compound; space group; method; calculated energy band gap [eV]; measured
Cu2 In2 Li2 Na1 S10 Tl3; C2, monoclinic; HSE06 hybrid DFT; 0.9; -
lead metaniobate (PbNb2O6); C2/c, monoclinic; r2SCAN meta-GGA; 3.2; -
Li6 O7 Zr2; C2/c, monoclinic; HSE06 hybrid DFT; 5.7; -
tantalum pentoxide (Ta2O5); C2/m, monoclinic; HSE06 hybrid DFT; 3.8; Ta2O5 (Amm2): band gap 4.0 eV (powder, diffuse reflectance)
C3HB2N2; P-3m1, trigonal; HSE06 hybrid DFT; 3.1; -
Br2 Ge3 I4; Fdd2, orthorhombic; evGW0; 3.2; -
Ba1 Ca1 Ga2 Ge1 O8 Zn1; Pc, monoclinic; HSE06 hybrid DFT; 4.7; -
Al6 Mg1 O16 Sc4; C2/m, monoclinic; DD-r²SCANH; 7.8; -